Compound	Space group	System	Functional	Result	experimental value
Gd₂SiO	R3̄m	-	DFT-r2SCAN	maximum local magnetic moment 7.01 μB; μ_0M_s 0.00 T; magnitude of the spin polarisation P at the Fermi energy 0.0 %; min(E_non-FM) − E_FM -28 meV per magnetic atom	-
SnBrCl	Pnma	-	HSEsol	magnetic moment per atom 0.00 μB/atom	-
beta-manganese sulfide	-	-	r2SCANh	mean atomic volume 21.8 Å³/atom	volume 21.95 Å³/atom (diffraction)
Cs₅LiS₃	Pm	-	DFT-r2SCAN	mean atomic volume 36.5 Å³/atom	-
Zn₂Mn₃O₈	R3̄m	-	DFT-r2SCAN	calculated density 5.23 g cm⁻³; atomisation energy per atom 4.56 eV atom⁻¹	Zn2Mn3O8 (ordered spinel): density 5.06 g/cm³ (X-ray density)
iron(II) oxide (FeO)	P4/nmm	-	DFT-r2SCAN	calculated density 6.21 g cm⁻³; DOS at E_F 0.418 per eV per atom	FeO (wüstite, NaCl type, Fm-3m): density 5.7 g/cm³ (iron-deficient Fe1-xO)
UPS	P4/nmm	-	DFT-r2SCAN	calculated density 8.33 g cm⁻³; E_hull (compound itself excluded from the hull) -77 meV/atom; atomisation energy per atom 5.41 eV atom⁻¹; DOS at E_F 0.46 per eV per atom	-
bromine pentafluoride (BrF₅)	I4	-	diffusion Monte Carlo on cohesion (with LDA's fixed nodes, against r2SCAN+rVV10)	diffusion Monte Carlo correction to the cohesive energy -0.29 eV atom⁻¹	-
Na2NiN	P-3m1	double counting: fixed, kelvin: 600	PBEsol+DMFT at 600 K with a fixed double counting, paramagnetic	DMFT spectral gap in the paramagnetic state 0.0 eV; DMFT mass renormalization 1.4; Sommerfeld coefficient γ per formula unit from DMFT 3.9 mJ/(mol K²); max. long-lived local moment m_z (DMFT, PM phase) 0.1 μB; max. local √⟨m_z²⟩ (DMFT) 1.09 μB	-
BaCr₂F₇	Cc	-	DFT-r2SCAN	calculated density 4.56 g cm⁻³; atomisation energy per atom 4.86 eV atom⁻¹	-
MnO2	Fd-3m	-	DFT-PBE	enthalpy of formation -1.62 eV atom⁻¹	MnO2 (pyrolusite, β, P42/mnm): formation enthalpy -520.03 kJ/mol
MgSn₂F₆	Pmn2₁	-	DFT-HSE06	theoretical band-gap energy 5.36 eV	-